Simulation summary

Compound & Space group & Case & Functional & Remark & Result & experimental value \\
\hline
Ba$_{2}$PCl & R$\bar{3}$m, No. 166 & - & GGA-PBEsol & - & lowest optical phonon frequency at Γ (imaginary shown as negative) 74.76 cm^-1; κ$_{l}$,avg (300 K) 1.932 W/m·K; phonon thermal conductivity perpendicular to the c-axis at 300 K 2.407 W/m·K; κ$_{L}$,c(300 K) 0.980 W/m·K; isotropic average of the lattice thermal conductivity tensor at 300 K in the absence of isotopic disorder 1.941 W/m·K & - \\
B3 zinc(II) oxide & - & (001) biaxial strain, ε = +0.75% & SCAN & - & volume 11.9 Å^3/atom & unstrained ZnO (P63mc): volume = 11.80 Å³/atom (diffraction) \\
HfTa$_{2}$C$_{3}$ & P$\bar{3}$m1, No. 164 & - & r²SCAN & without LO-TO splitting & highest-frequency Γ mode without LO–TO splitting 656 cm^-1 & - \\
B2 MgAg & Pm$\bar{3}$m, No. 221 & (001) biaxial strain, ε = +1.5% & DFT-LDA & doubtful: the k-mesh, or the interpolation on it, may be too coarse & ⟨σ$_{∥}$⟩ (tension positive) 1.294 GPa & - \\
WSi & P$\bar{6}$m2, No. 187 & - & GGA-PBEsol & - & volume 14.7 Å^3/atom & - \\
alpha-germanium monotelluride & - & (0001) biaxial strain, ε = +2% & GGA-PBE & - & volume 28.5 Å^3/atom & unstrained GeTe (Fm-3m): volume = 26.81 Å³/atom (diffraction) \\
Ta3Ru2W & P4/mmm & - & GGA-PBEsol & - & N(E) within ~0.2 eV of E$_{F}$ 0.648 states/eV per atom; VRH shear modulus G 93.74 GPa; Young's modulus E in the Hill approximation 251.9 GPa; C11 375.4 GPa; C12 246.4 GPa; C13 187.3 GPa & - \\
tetragonal calcium acetylide & - & - & HSE06@PBE & - & calculated E$_{gap}$ 2.61 eV & - \\
zinc-blende boron monophosphide & F$\bar{4}$3m, No. 216 & - & GGA-PBEsol & - & unit cell dimension a 4.521 Å; density 3.003 g/cc; average nearest-neighbour interatomic distance 1.958 Å; shortest interatomic distance involving B 1.958 Å & a = 4.54 Å (cubic), density = 2.971 g/cm³ \\
copper & Fm$\bar{3}$m, No. 225 & (001) biaxial strain, ε = -1.6% & WC & - & N(E) within ~0.2 eV of E$_{F}$ 0.296 states/eV per atom; mean Fermi speed 10.92 10⁵ m/s; intraband plasma frequency ω$_{p}$ (isotropic average) 9.142 eV; ħω_p,ab 9.130 eV; bare c-axis plasma frequency ω$_{p}$,c 9.168 eV; ρ × λ (directional average) 6.454 10⁻¹⁶ Ω m² & unstrained Cu (Fm-3m): plasma energy = 9 eV (approximate, Drude plasma energy), plasma energy = 8.8 eV (Drude fit to optical data), plasma energy = 9.3 eV (bulk, Drude parameter) \\
BPSe4 & I-4 & - & GGA-PBEsol & - & ΔH$_{f}$ -0.08 eV/atom & - \\
graphite (carbon) & P6$_{3}$/mmc, No. 194 & (0001) biaxial strain, ε = +1.5% & GFN1-xTB (tight binding) & - & elastic strain energy 17.25 meV atom⁻¹; ⟨σ$_{∥}$⟩ (tension positive) 20.80 GPa & - \\
ScInN2 & P-4m2 & +1% biaxial strain in the (001) plane & optB88-vdW & - & electron band mass 0.27 mₑ & - \\
BeZnSeTe & P3m1, No. 156 & - & GGA-PBEsol & - & volume 22.2 Å^3/atom & - \\
anatase (titania) & - & +4.5% biaxial (110) strain at constant perpendicular cell length & Buckingham (force field) & - & elastic strain energy 47.11 meV atom⁻¹; ⟨σ$_{∥}$⟩ (tension positive) 13.46 GPa & - \\
Hf$_{3}$ZrN$_{4}$ & Pm$\bar{3}$m, No. 221 & - & PET-OMAD-S (machine-learned potential) & - & transverse sound velocity v$_{t}$ of the polycrystalline aggregate 3.534 km/s; θ$_{D}$^el 518.3 K & - \\